Task: estimate the HSE06 hybrid DFT result for GaAl2N3 (space group Immm) (-1.6% uniaxial strain along [010]).
Answer: calculated smallest direct gap 4.201 eV
When GaAl2N3 (alloy, P63mc) is measured, the band gap is 4.87 eV (film, optical transmittance and reflectance).

Q: What does HSEsol give for cubic Sc$_6$Al$_2$CO (space group #225) (remark: without LO-TO splitting)?
A: The highest zone-center phonon is 586 cm-1.

Task: estimate the DFT (PBEsol) result for orthorhombic Cs$_2$Sn$_2$Cl$_5$I (space group #38) (+2% biaxial strain in the (001) plane).
Answer: lowest optical phonon at the zone centre (negative if imaginary) -71.03 cm⁻¹

Task: estimate the r2SCAN meta-GGA result for Sn3GeO8 (space group P-4m2) (at 10 GPa).
Answer: calculated smallest direct gap 2.928 eV

Task: estimate the DFT (PBEsol) result for tetragonal intermetallic MgLa$_2$ (space group #139).
Answer: resistivity from phonons at 300 K (in the basal plane) 55.93 μΩ cm, resistivity from phonons at 300 K (along c) 95.01 μΩ cm, electron-phonon coupling constant λ 1.036 and electrons' mean free path at 300 K 1.957 nm

Task: estimate the SG4 result for rhombohedral calcium cadmium zinc telluride CaCd$_2$ZnTe$_4$ (space group #160).
Answer: electron effective mass 0.10 m_e

Task: estimate the WC result for tetragonal magnesium zinc selenide MgZn$_2$Se$_3$ (space group #119) (remark: without LO-TO splitting).
Answer: highest zone-center phonon 321 cm-1

Task: estimate the vdW-DF2 result for monoclinic hafnium titanium nitride Hf$_2$TiN$_2$ (space group #12).
Answer: density of states within about 0.4 eV of the Fermi level 0.534 states/eV per atom